Calculated properties

[DFT-r2SCAN] tetragonal Mo5Si3 [I4/mcm]: shear elastic modulus = 131 GPa, elastic modulus = 336 GPa [lab value: shear modulus 126 GPa (single crystal, average of single-crystal elastic constants), Young's modulus 323 GPa (single crystal, average of single-crystal elastic constants)]
[DFT-HSE06] Ag2 Be1 Se4 Si1 [I-4]: theoretical minimum direct band gap = 2.47 eV, theoretical E_gap with SO coupling = 2.42 eV, density ρ = 5.27 g cm⁻³, ΔE vs. competing phases = 10 meV/atom
[r²SCAN+rVV10] Cl1 La4 Ru2 [R-3m]: bulk modulus = 39 GPa
[RPBE] CePd7Au4 [P-1], (101) surface: surface energy σ = 0.82 J m⁻²